Simulation summary

trigonal Cd3SSeTe (P3m1), (11-20) slab, slab thickness = 4.3 Å
functional: PBE
conduction band minimum below the vacuum level: 3.60 eV

Al3GaP4 (P-43m)
functional: PBE
ε_s: 11.0

monoclinic ordered HgSe0.25Te0.75 (Cm)
functional: Stillinger-Weber (force field)
volume per atom: 32.2 Å³ per atom

rock salt GaAs (Fm-3m)
functional: GFN1-xTB (tight binding)
volume per atom: 19.6 Å³ per atom
measured: GaAs (F-43m): volume = 22.59 Å³/atom (diffraction)

orthorhombic MgSiSb2 (Pna21), (010) slab, slab thickness = 4.5 Å
functional: PBE+D3(BJ)
conduction band minimum below the vacuum level: 4.04 eV

hexagonal Re2N (P63/mmc), point defect F_N, 1 out of 8
functional: PBEsol
substitution energy E_sub: 1.33 eV

orthorhombic HfGeO4 (Cmmm), (100) slab, slab thickness = 9.9 Å
functional: PBE
VBM depth below vacuum: 7.62 eV

orthorhombic ordered Ta0.5Nb0.5As0.5P0.5 (Imm2), (010) slab, slab thickness = 5.2 Å
functional: rev-vdW-DF2
DOS within ~0.2 eV of E_F: 0.971 states/eV per atom

NiS, two-dimensional crystal
functional: r2SCAN
workfunction: 5.06 eV

tetragonal ZrSiO4 (I-4m2), (100) slab, slab thickness = 5.6 Å
functional: PBE
remark: doubtful: it includes the strain energy of another functional's geometry
surface energy γ: 0.61 J/m²

tetragonal Ge2CO2 (I-4m2), two-dimensional crystal, N = 5 layers
functional: PBEsol+D3(BJ)
remark: doubtful
hole conductivity effective mass (directional harmonic mean): 0.552 m_e

monoclinic MgCd4ZnSe6 (Cm)
functional: HSEsol
calculated largest gap near E_F: 1.856 eV
calculated occupied-unoccupied gap: 1.856 eV

tetragonal TiVO4 (P-421m)
functional: PBEsol
E_f: -2.77 eV per atom

trigonal ordered Si0.5Ge0.5 (P3m1)
functional: PBE
volume per atom: 22.1 Å³ per atom

tetragonal Rh2Cu (I4/mcm), (101) slab, slab thickness = 5.5 Å
functional: PBE
workfunction: 4.91 eV

tetragonal Sr2CuO4 (I4/mmm), (001) slab, slab thickness = 18.1 Å
functional: LDA
workfunction: 4.11 eV